crystal & symmetry & system & functional & remark & result & measured \\
\hline
NbW2MoS8 & P3m1 & +2.4% [1-100] uniaxial strain & HSE12 & - & computed E_gap 0.00 eV & - \\
Ag6SbPS6 & R3 & - & DFT-PBEsol & - & volume 20.8 A^3/atom & - \\
In2AlN3 & P3m1 & +1.5% [0001] uniaxial strain & WC & - & computed E_gap 0.22 eV & - \\
Cu3Si & Fm-3m & - & hybrid DFT (HSE06) & - & bulk modulus B 139 GPa & - \\
1T-TaSe2 & P-3m1 & - & BEEF-vdW & - & volume 23.9 A^3/atom & TaSe2 (P63/mmc): volume 21.67 Å³/atom (diffraction) \\
Ta3Nb4Fe & P4/mmm & spin-polarized, FM & DFT (r2SCAN) & - & net spin moment 0.10 μ_B/atom & - \\
C4H10F4GeS2 & P21/c & at p = 3 GPa & MS0 & doubtful & hole effective mass mh* harmonically averaged over directions 8.314 mₑ & - \\
MgZr2Mo & P4/mmm & - & PBEsol+SOC & doubtful: it includes the strain energy of another functional's geometry & ΔEf 0.00 eV atom⁻¹ & - \\
TiGeO4 & I-4m2 & - & hybrid DFT (HSE06) & - & a-axis length 3.691 Å; c-axis length 9.598 Å; theoretical density 4.685 g/cm3; mean nearest-neighbour distance 1.891 Å & - \\
LaZnHfAs3 & P21/m & - & DFT (r2SCAN) & - & ΔEf -1.11 eV atom⁻¹ & - \\
KAlSe2 & I4/mcm & +2.4% biaxial strain in the (001) plane & HSE06+BSE & - & R(589 nm) 16.94 %; real refractive index (589 nm) 2.399 & - \\
BaCuAlF6 & P312 & at 1.5 GPa & GW (G0W0 from HSE06) & - & computed E_gap 5.33 eV & - \\
Sc2GaF9 & P-3m1 & -1.2% [0001] uniaxial strain & HSE06+BSE & - & lowest direct exciton binding energy 2.670 eV; photon energy of the first optically allowed exciton resonance 6.507 eV; real part of the complex refractive index at 589 nm with excitonic effects 1.510 & - \\
MgGe2 & R-3m & - & PET-OMat-S (machine-learned potential) & - & volume 21.4 A^3/atom & - \\
YInPt2O7 & Imma & - & r2SCAN+rVV10 & - & volume 11.6 A^3/atom & - \\
Pd2AlPb & P21/c & - & DFT-PBEsol & - & softest optical mode frequency at q = 0 (negative if unstable) 51.58 cm-1 & - \\
γ′-Cu3Al & - & - & vdW-DF & - & density of states N(E) averaged over approximately EF ± 0.2 eV 0.310 states/eV per atom & - \\
Sr2MnWO6 & P21/c & - & hybrid DFT (HSE06) & not the ground state & computed E_gap 2.54 eV & - \\
Mg3BN3 & P4/mmm & +1.5% uniaxial strain along [001], other dimensions held & evGW0@r2SCAN & - & computed E_gap 2.09 eV & - \\
Nb3Mo3PbGe & R3 & - & r2SCAN+SOC & - & density of states N(E) averaged over approximately EF ± 0.2 eV 0.425 states/eV per atom & - \\
PbSn4CdSe6 & P2/m & on the lattice of PbSn4ZnSe6 & hybrid DFT (HSE06) & - & computed E_gap 0.00 eV & - \\
Sc2PdSb3 & P-4m2 & under biaxial strain of -1.5% in the (001) plane & DFT (r2SCAN) & - & computed E_gap 0.00 eV & - \\
SnMoO4 & I41md & - & DFT (r2SCAN) & - & ΔEf -1.96 eV atom⁻¹ & - \\
Co5Al4 & I4/mmm & under biaxial strain of -3% in the (001) plane & DFT (LDA) & - & density of states N(E) averaged over approximately EF ± 0.2 eV 1.189 states/eV per atom; spin polarization around the Fermi energy -38.08 %; highest spin moment of any atom 0.517 Bohr magnetons & - \\
Mn2Fe2PdNi3 & C2/m & - & DFT (r2SCAN) & - & volume 12.3 A^3/atom & - \\
Mn2CoGa3 & P4/mmm & - & DFT (r2SCAN) & - & volume 13.0 A^3/atom & - \\
C22H12S2 & P21 & - & GW (G0W0 from PBEsol) & - & computed Eg (direct) 2.986 eV & - \\
Y2NbVO8 & I-4m2 & - & DFT (r2SCAN) & - & ΔEf -3.37 eV atom⁻¹ & - \\
YLuN2 & P-3m1 & under biaxial strain of -1.2% in the (0001) plane & hybrid DFT (HSE06) & - & computed Eg (direct) 1.508 eV; energy relative to the unstrained structure 5.306 meV atom⁻¹; direction-averaged in-plane stress σip (positive for tension) -5.177 GPa & - \\
Fe2Co3PtNi2 & Pmm2 & - & DFT-PBEsol & - & bulk modulus B 234 GPa & - \\
Pt4NiHg & P4/mmm & lattice parameters set to Pt4NiZn values & AM05+SOC & - & net spin moment 0.11 μ_B/atom & - \\
TaCoPtAl5 & Pmm2 & - & DFT-PBEsol & - & bulk modulus B 155 GPa & - \\